DFT results

tetragonal Al1 B1 P2 (P-4m2), at 10 GPa by r²SCAN -> volume 14.8 Å³/atom
OsAl2 (I4/mmm), -1% biaxial strain in the (110) plane by LDA -> volume 13.3 Å³/atom
2H-SiC (P63mc), +4.5% biaxial strain in the (10-10) plane by GFN1-xTB (tight binding) -> volume 12.1 Å³/atom; vs measured: unstrained SiC (P63mc): volume 10.34 Å³/atom (diffraction)
trigonal ordered Sc$_{0.5}$Ga$_{0.5}$N (P3m1) by RPBE -> volume 13.5 Å³/atom